Q: What does WC give for a sheet of α-TiCl₃ (2 layers)?
A: The total magnetic moment per atom is 0.25 Bohr magnetons per atom.

Task: estimate the DFT (PBEsol) result for MnAu4 (I4/m).
Answer: total magnetic moment per atom 0.81 Bohr magnetons per atom
As measured, it has a saturation moment per atom of 0.83 μB (Ni4Mo type, extrapolated to 0 K).

Q: What does DFT (PBE) give for the (100) facet of strontium hafnium ruthenium oxide Sr₂HfRuO₆ (I4/m, No. 87) (11.4 Å film)?
A: The total magnetic moment per atom is 0.20 Bohr magnetons per atom.

Task: estimate the DFT (PBE) result for the (110) facet of Fe-Co-Pt compound FeCoPt₂ (Pmmm, No. 47) (4.4 Å film) (remark: doubtful).
Answer: total magnetic moment per atom 1.52 Bohr magnetons per atom

Task: estimate the RPBE result for the (110) facet of tetrataenite (NiFe) (8.7 Å film).
Answer: total magnetic moment per atom 1.68 Bohr magnetons per atom

Task: estimate the r2SCAN+rVV10 result for β-H₂CoO₂.
Answer: total magnetic moment per atom 0.60 Bohr magnetons per atom

Task: estimate the DFT (PBE) result for the (110) facet of Fe-Co-Ni compound Fe₂CoNi (P4/mmm, No. 123) (6.1 Å film).
Answer: total magnetic moment per atom 2.11 Bohr magnetons per atom

Task: estimate the DFT (r2SCAN) result for the (101) facet of strontium cobalt phosphide SrCo₂P₂ (I4/mmm, No. 139) (3.5 Å film).
Answer: total magnetic moment per atom 0.40 Bohr magnetons per atom

Q: What does DFT (PBE) give for the (001) facet of α-Fe (12.7 Å film)?
A: The total magnetic moment per atom is 2.46 Bohr magnetons per atom.

Q: What does DFT-LDA give for a sheet of MnPS₃ (C2/m, No. 12) (1 layer) (remark: not the ground state)?
A: The total magnetic moment per atom is 0.97 Bohr magnetons per atom.

Task: estimate the DFT (PBEsol) result for the (111) facet of iron germanide Fe₃Ge (Pm3̄m, No. 221) (4.2 Å film).
Answer: total magnetic moment per atom 1.70 Bohr magnetons per atom

Q: What does revPBE give for the Ti-Co-Cu compound TiCoCu₂ (Pmmm, No. 47)?
A: The total magnetic moment per atom is 0.10 Bohr magnetons per atom.

Task: estimate the rVV10 result for a sheet of manganese zinc chloride MnZnCl₄ (C2/m, No. 12) (1 layer).
Answer: total magnetic moment per atom 0.83 Bohr magnetons per atom

Q: What does WC give for the (001) facet of Mn-Al compound MnAl₁₂ (Im3̄, No. 204) (3.7 Å film)?
A: The total magnetic moment per atom is 0.20 Bohr magnetons per atom.

Task: estimate the PW91 result for the (100) surface of Co3Ag (I4/mmm) (7.4 Å film).
Answer: total magnetic moment per atom 1.33 Bohr magnetons per atom

Task: estimate the revPBE result for the (111) facet of fcc Co (6.1 Å film).
Answer: total magnetic moment per atom 1.80 Bohr magnetons per atom

Q: What does DFT (PBE) give for the (100) surface of orthorhombic MnP (Pnma) (10.4 Å film)?
A: The total magnetic moment per atom is 0.93 Bohr magnetons per atom.

Task: estimate the DFT (r2SCAN) result for the (001) surface of CrSb2 (Pnnm) (6.3 Å film) (remark: not the ground state).
Answer: total magnetic moment per atom 1.18 Bohr magnetons per atom

Q: What does PBE+D3(BJ) give for CrSiTe₃ (R3̄, No. 148)?
A: The total magnetic moment per atom is 0.60 Bohr magnetons per atom.
Experiment gives it a saturation moment per atom of 0.572 μB (single crystal, 2 K, SQUID magnetometry).

Task: estimate the DFT (PBE) result for the (110) facet of Ta-Mo-Co compound Ta₂MoCo (Fm3̄m, No. 225) (6.6 Å film).
Answer: total magnetic moment per atom 0.09 Bohr magnetons per atom

Q: What does PW91 give for the La-Mn-Ga compound La₂MnGa₆ (Fm3̄m, No. 225)?
A: The total magnetic moment per atom is 0.30 Bohr magnetons per atom.

Q: What does DFT (PBEsol) give for the (110) facet of C1b NiMnSb (6.3 Å film)?
A: The total magnetic moment per atom is 1.34 Bohr magnetons per atom.

Q: What does DFT-LDA give for the Co-Rh-Ag-Cu compound CoRhAg₂Cu₄ (P4/nmm, No. 129)?
A: The total magnetic moment per atom is 0.20 Bohr magnetons per atom.

Q: What does DFT (PBEsol) give for the (010) facet of iron cobalt boride FeCoB₂ (Pmc2₁, No. 26) (11.8 Å film)?
A: The total magnetic moment per atom is 0.43 Bohr magnetons per atom.